DFT results

- Ca5F2N4Nb (Amm2), V_Ca^0 defect (4-fold site), 36-atom simulation cell: r2SCAN meta-GGA N(E) within ~0.4 eV of E_F 0.082 states/eV per atom
- Mo2V3W3(010) surface (Immm), 10.9 Å slab: HSE06 hybrid DFT WF 4.86 eV
- FePd4(110) surface (I4/m), 8.6 Å slab: PBEsol+DMFT calculated electronic band gap 0.00 eV
- Ba2Cu3Se2O2 (I4/mmm): r2SCAN meta-GGA ΔH_f -1.45 eV/atom
- MgCu2SnTe4 (P-42m), neutral Sn vacancy, 32-atom cell: BEEF-vdW N(E) within ~0.4 eV of E_F 0.539 states/eV per atom
- InGa3Al2As6 (P1): optB86b-vdW calculated largest eigenvalue gap in the neighborhood of the Fermi level 0.342 eV, calculated energy gap between occupied and unoccupied states 0.342 eV
- Ga2SeS (R3m), sheet, 2 layers: rev-vdW-DF2 hole conductivity effective mass (directional harmonic mean) 2.893 m₀
- Mn3Si (trimanganese silicide) (R-3m): vdW-DF-C09 net magnetization 1.26 μB/atom
- Ca2O7Ru2 (I41/amd): OFR2 N(E) within ~0.4 eV of E_F 0.678 states/eV per atom
- Ni5Pt3Si4 (I-42m): DFT (PBEsol) ΔH_f -0.58 eV/atom
- Ga8InZn6 (R-3): TM N(E) within ~0.4 eV of E_F 0.340 states/eV per atom
- HfO8TiV2 (Imm2), Vac_O^0 defect (site 2 of 4), 36-atom simulation cell: r2SCAN meta-GGA spin polarization near E_F 99.77 %, total magnetic moment per cell 8 μB, maximum local spin moment 1.272 μB
- GaS (gallium(II) sulfide) (R-3m), Sb_S defect, 1 of 26 replaced: DFT-LDA calculated largest eigenvalue gap in the neighborhood of the Fermi level 1.027 eV, calculated energy gap between occupied and unoccupied states 0.000 eV; vs expt.: GaS (3-layer polytype, R-3m): band gap 2.55 eV (film, room-temperature photoluminescence)
- Co3Rh(311) surface (Pm-3m), 5.4 Å slab: BLYP (remark: doubtful: it includes the strain energy of another functional's geometry) surface energy γ 1.81 J/m^2
- MoTaW2(010) surface (Immm), 6.7 Å slab: r2SCAN meta-GGA N(E) within ~0.2 eV of E_F 0.913 states/eV per atom
- AgCrS4Ti (P2/m), Mg_Ag defect (site 1 of 2), 1 of 4 replaced: PBEsol+DMFT largest persistent d-electron local moment in the paramagnet 2.885 μB, maximum instantaneous local moment of a d shell 3.156 μB
- Fe3Ga2 (R-3m): OFR2 (remark: doubtful: it includes the strain energy of another functional's geometry) ΔH_f -0.10 eV/atom
- AlFe2Ge (P4/mmm), Fe_Al^0 defect, 32-atom simulation cell, with respect to the elemental phases: MS-B86bl (remark: doubtful: it includes the strain energy of another functional's geometry) formation energy 0.49 eV
- SnSi (P21): BEEF-vdW (remark: doubtful: it includes the strain energy of another functional's geometry) ΔH_mix from the P43212 end members Si and Sn 138.2 meV per atom
- cubic perovskite barium zirconate, Ir_Zr defect, 1 of 8 replaced: r2SCAN meta-GGA a 4.181 Å, average nearest-neighbor distance at the 6-coordinate dopant site 2.044 Å, per-atom volume change ΔV/V_0 -1.719 %
- ordered Mg0.2Cd0.8O, (001) film, approximately 9 Å thick, with Hg on the outermost Cd sites: r2SCAN meta-GGA IP 5.11 eV
- Cu4Pt5W (P4/mmm): r2SCAN meta-GGA ΔH_f -0.20 eV/atom
- Ru2Si (Pnma), Li_Si defect, 1 of 8 replaced: r2SCAN meta-GGA N(E) within ~0.4 eV of E_F 0.832 states/eV per atom
- CsKAgSb (P21/m): HSE06 hybrid DFT calculated largest eigenvalue gap in the neighborhood of the Fermi level 1.548 eV, calculated energy gap between occupied and unoccupied states 1.548 eV